crystal & symmetry & system & method & remark & CBM depth below vacuum [eV] & experimental value \\
\hline
wurtzite InN & - & (11-20) surface, 9.0 Å thick & PBEsol+D3 & - & 4.9 & InN (P63mc): electron affinity = 5.7 eV \\
alpha-Ga2O3 & R-3c, #167 & (0001) surface, 9.0 Å thick & PBE0@PBE & - & 3.2 & Ga2O3 (C2/m): electron affinity = 4 eV \\
BN & Fmm2, #42 & 2D form, 2-layer slab & r²SCAN & - & 1.3 & BN (cubic, F-43m): electron affinity = -0.3 eV \\
In2AlAs3 & I-4m2 & (100) surface, 8.4 Å film & HSEsol & - & 3.8 & - \\
LaSi2TaO8 & I-4m2, #119 & (100) surface, 3.4 Å thick & GGA-PBEsol & - & 5.0 & - \\
GaS & R-3m, #166 & 2D form, 3-layer slab & LDA & - & 4.2 & - \\
SrH2 & Fm-3m, #225 & (111) surface, 6.8 Å thick & GGA-PBE & - & 2.2 & - \\
Ga2Te5 & I4/m, #87 & (100) surface, 11.8 Å thick & r²SCAN+D3(BJ) & - & 4.5 & - \\
YAlO3 & R-3c, #167 & (11-20) surface, 5.3 Å thick & optB88-vdW & - & 2.4 & - \\
α-GeSe & Pnma, #62 & 2D form, 2-layer slab & HSE & - & 3.4 & GeSe (Pnma): electron affinity = 4.27 eV (ionisation energy less the band gap) \\
AgAlCl4 & C2/m, #12 & 2D form, 1L & rev-vdW-DF2 & - & 3.5 & - \\
wurtzite AlP & P63mc, #186 & (11-20) surface, 11.7 Å thick & LDA & - & 3.9 & - \\
PbSb2O6 & P-31m & (11-20) surface, 8.1 Å film & HSE & - & 4.6 & - \\
pilsenite (Bi4Te3) & - & (11-20) surface, 8.9 Å thick & PBE+D3 & - & 3.9 & - \\
4H-SiC & - & (10-10) surface, 10.7-Å-thick slab passivated with hydrogen & HSE06@PBE & - & 2.0 & - \\
Sb4SeTe5 & - & neutral Te vacancy (site 1 of 3) in a sheet, 20-atom cell & PBEsol+D3(BJ) & doubtful & 4.2 & - \\
lonsdaleite-type Sn & - & (10-11) surface, 8.8-Å-thick slab passivated with hydrogen & GGA-PBEsol & - & 4.0 & - \\
K2ClI & R-3m & (11-20) surface, 11.4 Å film & WC & - & 1.1 & - \\
MoW2Te6 & - & sheet & RPBE & - & 3.4 & - \\
AgP2BiSe6 & R-3, #148 & 2D form, 4-layer slab & HSE06@PBE & - & 3.8 & - \\
SnHfO4 & Cmmm, #65 & (100) surface, 6.8 Å thick & HSE06@PBE & - & 5.5 & - \\
PbWS4 & I41/a & (001) surface, 7.8 Å film & LDA & - & 5.2 & - \\
diamond cubic Si & - & (311) surface, 9.8-Å-thick slab passivated with hydrogen & GGA-PBE & - & 3.7 & - \\
Pb3SSe2 & Immm, #71 & (001) surface, 13.0 Å thick & r²SCAN & - & 3.7 & - \\
ordered RbBr0.5I0.5 & P4/mmm, #123 & (110) surface, 14.2 Å thick & GGA-PBEsol & - & 1.7 & - \\
Cs2ZrI6 & Fm-3m & (111) surface, 20.0 Å film & r²SCAN & - & 3.7 & - \\
ordered Hf0.5Zr0.5Se2 & C2/m, #12 & 2D form, 2-layer slab & LDA & - & 5.4 & - \\
SnPt2S2Te2Se2 & - & sheet & LAK & - & 4.3 & - \\
In6TeSe2S3 & Cm, #8 & 2D form, 1L & PBE+D4 & doubtful & 4.6 & - \\
vacancy-ordered double perovskite Rb2TiCl6 & Fm-3m, #225 & (111) surface, 5.9 Å thick & GGA-PBE & - & 4.5 & - \\
MoSeTe & P63mc, #186 & 2D form, 3-layer slab & rev-vdW-DF2 & doubtful & 5.5 & - \\
InAlO3 & Cc, #9 & (010) surface, 12.1 Å thick & GGA-PBE & - & 4.4 & - \\